First-principles data

Task: estimate the r2SCAN result for LaMgTaO5 in P4/nmm.
Answer: position of the strongest infrared absorption line 357 cm^-1, I$_{IR}$ of the most intense line 2460 km/mol per formula unit, total integrated infrared absorption intensity per unit volume 51.21 km/mol per Å³, fraction of the total IR intensity in the strongest line 39 % and maximum phonon frequency ω$_{max}$ at the Gamma point (no NAC) 960 cm^-1

Task: estimate the HSEsol result for GeSi$_2$Se$_6$ in C2/c, no. 15.
Answer: calculated E$_g$^dir 2.07 eV, calculated E$_{gap}$ with SO coupling 2.07 eV, volumetric mass density 4.33 g cm⁻³ and energy above the convex hull of competing phases 70 meV/atom

Task: estimate the HSE06 result for Sc$_5$Ni$_2$Au$_3$Sn$_3$Bi$_2$ in Imm2, no. 44.
Answer: volume per atom 21.6 Å³/atom

Q: What does r2SCAN give for the (211) face of MoTc$_4$BeSi$_2$ in I4/mcm, no. 140?
A: The surface energy σ is 2.64 J/m^2.

Q: What does r2SCAN give for BaC$_3$F in P$\bar{3}$m1, no. 164?
A: The volume per atom is 14.4 Å³/atom.

Q: What does r2SCAN give for LiGa$_2$Ge$_2$ in I$\bar{4}$2d, no. 122?
A: The K$_0$ is 58 GPa.

Task: estimate the r²SCAN+rVV10 result for MgBeS$_2$ in I$\bar{4}$2d, no. 122.
Answer: calculated band gap 3.57 eV

Task: estimate the PBEsol result for MgZr2N3 in C2/c.
Answer: K$_0$ 226 GPa

Q: What does r2SCAN give for TiAl$_7$ in P4/mmm, no. 123?
A: The lowest principal value of ρ$_e$-ph at 300 K from the r2SCAN functional is 14.81 uOhm cm, the r2SCAN electrical resistivity anisotropy ratio (max/min) is 1.62, the r2SCAN electron-phonon resistivity at 77 K in the Ziman approximation is 1.68 uOhm cm, the temperature coefficient of the phonon-limited resistivity at 300 K in r2SCAN is 0.396 % per K, the Drude relaxation time at 300 K (r2SCAN) is 8.3 fs and the r2SCAN plasma frequency is 5.90 eV.

Q: What does optB86b-vdW give for NaPt2S3 in P63mc?
A: The volumetric mass density is 6.96 g cm⁻³ and the energy above the convex hull of competing phases is -4 meV/atom.

Task: estimate the r2SCAN result for GeB3 in Imma.
Answer: magnetic moment 0.00 μ_B/atom

Task: estimate the r²SCAN+rVV10 result for LaInSe$_2$ in Fd$\bar{3}$m, no. 227.
Answer: K$_0$ 42 GPa

Q: What does r²SCAN+D4 give for mercuric selenide (HgSe) in C2/c, no. 15?
A: The volumetric mass density is 8.41 g cm⁻³ and the energy above the convex hull of competing phases is 33 meV/atom.
Measurements on HgSe (tiemannite, F-43m) find a density of 8.266 g/cm³.

Task: estimate the HSEsol result for wurtzite LiF in P63mc.
Answer: magnetic moment 0.00 μ_B/atom

Q: What does linear response in r²SCAN give for YB in R$\bar{3}$m, no. 166?
A: The λ is 0.65.

Task: estimate the r2SCAN result for Sr2NiZn2As3 in P63/mmc.
Answer: magnetization μ_0M (r2SCAN) 0.02 T

Q: What does r2SCAN give for Sr$_3$Eu$_3$Mg$_2$Si$_4$O$_{16}$ in P2/c, no. 13 (temperature: 300)?
A: The relative weight of four-phonon processes in the scattering of heat-conducting phonons at 300 K (r2SCAN Boltzmann transport) is 17.8 % and the Λ$_{50}$ at 300 K (phonon BTE, r2SCAN) is 2.2 nm.

Q: What does r2SCAN give for lead(II) molybdate (PbMoO$_4$) in P2$_1$/c, no. 14 (temperature: 300)?
A: The κ$_L$ along the highest-κ direction at 300 K (r2SCAN, BTE) is 0.86 W/(m K), the isotopically pure average lattice thermal conductivity at 300 K (r2SCAN, BTE) is 0.70 W/(m K), the relative weight of four-phonon processes in the scattering of heat-conducting phonons at 300 K (r2SCAN Boltzmann transport) is 19.7 %, the Λ$_{50}$ at 300 K (phonon BTE, r2SCAN) is 0.8 nm, the κ$_{ph}$,a (300 K, r2SCAN BTE) is 0.52 W/(m K) and the lattice thermal cond. κ$_{latt}$ ∥ b (T = 300 K, r2SCAN, Boltzmann eq.) is 0.86 W/(m K).
Experiment gives PbMoO4 (scheelite, I41/a) a thermal conductivity of 1.5 W/(m K) (single crystal, 298 K).

Task: estimate the r2SCAN result for NaBeP in P4/nmm, no. 129.
Answer: K$_0$ 55 GPa

Task: estimate the r²SCAN+rVV10 result for MgIn$_4$N$_5$ in I$\bar{4}$, no. 82 (wavelength: 633, thickness: 10).
Answer: smallest principal value of ħω_p 2.62 eV, second-largest principal plasma energy ħω_p as a fraction of the largest 0.99, spectral width of the transparent region above the lowest plasmon frequency 0.00 eV, reflectance R at λ = 633 nm 6 %, plasmonic quality factor −ε$_1$/ε$_2$ at 633 nm 0.00 and L* colour parameter 36

Task: estimate the strained cells' levels (r²SCAN, without spin-orbit coupling) result for AgInS2 in Pna21 (temperature: 600, bands: hse06, carriers: holes, doping: 19).
Answer: hole deformation potential 2.8 eV

Task: estimate the r2SCAN result for Ti$_3$Mo$_5$Rh$_2$ in P4/mmm, no. 123.
Answer: volume per atom 15.3 Å³/atom

Q: What does r2SCAN give for Ba$_3$Sn$_3$Si$_2$O$_{13}$ in P$\bar{6}$2m, no. 189?
A: The volume per atom is 14.0 Å³/atom.

Task: estimate the r2SCAN result for the (110) face of ordered Hf$_{0.5}$Zr$_{0.5}$Os in Fm$\bar{3}$m, no. 225.
Answer: surface energy σ 2.67 J/m^2

Q: What does r²SCAN, from the Fermi surface give for Ti$_3$Ge in Cmcm, no. 63?
A: The mean plasma frequency is 1.79 eV.

Q: What does PBEsol, for the best-conducting or the mean polarisation give for Y$_2$Sc$_4$SiS$_5$ in C2/m, no. 12 (wavelength: 555, thickness: 200) (remark: above a zero of ε1 at 1.67 eV that is too damped to count)?
A: The lowest plasmon energy ħω_p (highest-conductivity or averaged polarization) is 17.91 eV.

Task: estimate the PBEsol result for Lu$_2$Ta$_3$N$_4$ in P6$_3$/mmc, no. 194 (compare: mixture).
Answer: V$_0$ (PBEsol) 12.19 Å³/atom and PBEsol formation energy -1.506 eV/atom

Q: What does r2SCAN give for CsKTiMoN$_4$ in Pca2$_1$, no. 29?
A: The formation enthalpy is -0.92 eV/atom.

Q: What does r2SCAN give for Mg$_3$HfNi$_8$Ga$_4$ in P$\bar{6}$m2, no. 187?
A: The magnetic moment is 0.00 μ_B/atom.

Q: What does r2SCAN give for the (211) surface of BaPbTiNbO6 in F-43m?
A: The surface energy σ is 1.16 J/m^2.

Task: estimate the r2SCAN result for PrZn3P3 in P63/mmc.
Answer: volume per atom 20.2 Å³/atom
Experiment gives PrZn3P3 (P63/mmc) a volume of 20.11 Å³/atom (diffraction).

Q: What does r2SCAN give for zinc-blende cobalt(II) selenide?
A: The volume per atom is 21.0 Å³/atom.
As measured, CoSe (P63/mmc) has a volume of 15.12 Å³/atom (diffraction).